{"formula": "monoclinic zinc metavanadate", "sg": "C2/m, monoclinic", "xc": "HSE06 hybrid DFT", "ΔE_f [eV/atom]": -2.21}
{"formula": "CuTiS2", "sg": "R3m", "case": "no spin", "xc": "r2SCAN meta-GGA", "average volume per atom [A^3/atom]": 16.4}
{"formula": "Fe2CoPd3", "sg": "P4/mmm", "xc": "r2SCAN meta-GGA", "bulk elastic modulus [GPa]": 176}
{"formula": "rhombohedral Ce2N", "sg": "R-3m, rhombohedral", "xc": "r2SCAN meta-GGA", "bulk elastic modulus [GPa]": 39}
{"formula": "cubic KWO3", "sg": "Pm-3m, cubic", "xc": "r2SCAN meta-GGA", "bulk elastic modulus [GPa]": 226}
{"formula": "tetragonal Mn2RuCu", "sg": "P4/mmm, tetragonal", "xc": "r2SCAN meta-GGA", "bulk elastic modulus [GPa]": 150}
{"formula": "breyite (calcium metasilicate)", "xc": "r2SCAN meta-GGA", "mass per unit volume [g/cc]": 3.08, "energy relative to competing phases [meV atom⁻¹]": 14, "E_coh per atom [eV/atom]": 6.30, "observed": "density = 2.909 g/cm³ (wollastonite, 298 K, X-ray)"}
{"formula": "Nb2VAl", "sg": "Fm-3m", "case": "(110) surface", "xc": "r2SCAN+rVV10", "electron work function [eV]": 4.47}
{"formula": "Zr", "sg": "P63/mmc", "xc": "GGA-PBEsol", "calculated band gap [eV]": 0.00, "observed": "Zr (β (bcc), Im-3m): band gap = 0 eV (metallic, no gap)"}
{"formula": "NaInMo2O8", "sg": "I-4", "xc": "r2SCAN+rVV10", "average volume per atom [A^3/atom]": 11.7, "observed": "NaInMo2O8 (P-1): volume = 15.82 Å³/atom (diffraction)"}
{"formula": "tetragonal Ra2InSb2F", "sg": "P4_2/mcm, tetragonal", "case": "(100) slab", "xc": "r2SCAN+rVV10", "ionization energy [eV]": 3.58}
{"formula": "monoclinic NiPd3Si4", "sg": "P2_1/m, monoclinic", "case": "neutral nickel vacancy (V_Ni)", "xc": "r2SCAN meta-GGA", "change in net magnetic moment per vacancy [μB]": 0.00}
{"formula": "monoclinic protactinium oxytribromide", "sg": "C2/m, monoclinic", "xc": "r2SCAN+rVV10", "bulk elastic modulus [GPa]": 20}
{"formula": "tetragonal Nb4Ge4Sb3Te", "sg": "P4mm, tetragonal", "xc": "r2SCAN meta-GGA", "average volume per atom [A^3/atom]": 19.3}
{"formula": "Ga7Al9SiAs15", "sg": "R3m", "xc": "r2SCAN meta-GGA", "bulk elastic modulus [GPa]": 73}
{"formula": "monoclinic Ba24SbN7F24", "sg": "Cm, monoclinic", "case": "(20-1) slab", "xc": "r2SCAN meta-GGA", "surface energy per unit area [J/m^2]": 0.25}